First-principles data

At the DFT-PBE level, GeGa<sub>2</sub>Te<sub>4</sub> in I-4m2 shows an electronic density of states near the Fermi level (within about 0.2 eV) of 0.571 states/eV per atom.

According to DFT-PBE, NbZnLaSrO<sub>6</sub> in F-43m has a cell length a of 8.060 Å, a D<sub>calc</sub> of 6.100 g/cm3 and a ⟨d<sub>NN</sub>⟩ of 2.156 Å.

At the DFT-PBE level, Pb<sub>2</sub>Ba<sub>8</sub>AsP in Amm2 shows a D<sub>calc</sub> of 5.251 g/cm3, a ⟨d<sub>NN</sub>⟩ of 3.411 Å, a cell length a of 7.504 Å, a lattice parameter b of 7.415 Å, a c lattice constant of 18.40 Å and an average of the 9 shortest interatomic distances from the Pb site of 3.704 Å.

At the DFT (LDA) level, body-centered cubic Ag shows a V/N of 16.1 Å³ per atom. In experiments on Ag (Fm-3m), the volume is 17.06 Å³/atom (diffraction).

According to PET-OMat-S (machine-learned potential), WNb in Cmmm (at 12 gigapascals) has a V/N of 16.3 Å³ per atom.

According to PBEsol+D3(BJ), beta-SbO2 in C2/c (+1.6% uniaxial strain along [001], other dimensions held) (remark: doubtful) has a directional harmonic mean hole mass ⟨1/m<sub>h</sub>*⟩⁻¹ of 2.428 mₑ.

According to DFT-r2SCAN, ZnMn in Pm-3m (remark: doubtful) has a V/N of 14.4 Å³ per atom. Measurements on it find a volume of 14.47 Å³/atom (diffraction).

According to DFT-PBE, NbGaC<sub>2</sub> in R3m (remark: doubtful) has a directional harmonic mean hole mass ⟨1/m<sub>h</sub>*⟩⁻¹ of 0.709 mₑ.

At the MACE-MPA-0 (machine-learned potential) level, Sn2ZnS3 in P3m1 (remark: without LO-TO splitting) shows a top zone-centre optical mode of 296 1/cm.

According to DFT-PBE, Pd<sub>2</sub>BaAs<sub>2</sub> in C2/m (lattice fixed to that of BaNi<sub>2</sub>As<sub>2</sub>) has a ⟨d<sub>NN</sub>⟩ of 2.672 Å and an average of the 4 shortest interatomic distances from the Pd site of 2.513 Å.

At the DFT-PBEsol level, PrLaCl<sub>6</sub> in P-6 (+2.4% biaxial strain in (0001), no Poisson relaxation) shows a ⟨d<sub>NN</sub>⟩ of 2.894 Å, a d<sub>min</sub>(Pr–first shell) of 2.879 Å and a maximum first-shell Pr–neighbour separation r<sub>max</sub> of 2.972 Å.

At the DFT-PBE level, Cr<sub>3</sub>V<sub>2</sub>CP<sub>3</sub> in P6<sub>3</sub>/mcm shows an E<sub>f</sub> of -0.43 eV atom⁻¹.

According to DFT-PBE, MoWTaP<sub>3</sub> in P3m1 (remark: doubtful: the k-mesh, or the interpolation on it, may be too coarse) has an electronic density of states near the Fermi level (within about 0.2 eV) of 0.438 states/eV per atom.

At the PET-MAD-S 1.6+D3(BJ) (machine-learned potential) level, InGa2Sb3 in P3m1 shows a VRH shear modulus G of 26.05 GPa, a polycrystalline Young's modulus (Hill) of 66.16 GPa, a c<sub>11</sub> of 85.42 GPa, a c<sub>12</sub> of 31.31 GPa, a c<sub>13</sub> of 23.84 GPa and a c<sub>33</sub> of 102.5 GPa.

According to DFT-PBE, MgGeZn<sub>2</sub>O<sub>4</sub> in P-42m has an E<sub>f</sub> of -1.50 eV atom⁻¹.

According to Stillinger-Weber (force field), Zn<sub>2</sub>SSe in R3m has a total energy with respect to the P63mc structure of 0.00 meV atom⁻¹.